DFT results

| Formula | Space group | Functional | ρ_calc [g/cm3] | Average nearest-neighbour interatomic distance [angstrom] | Unit cell dimension a [angstrom] | c lattice constant [angstrom] | Mean nearest-neighbour (NN) distance of strontium for a coordination number of 12 [angstrom] | measured |
|---|---|---|---|---|---|---|---|---|
| Sr2MgH6 | No. 164 | r²SCAN | 3.145 | 2.078 | 5.469 | 4.190 | 2.654 | a = 5.561, c = 4.171 Å (293 K, powder diffraction) |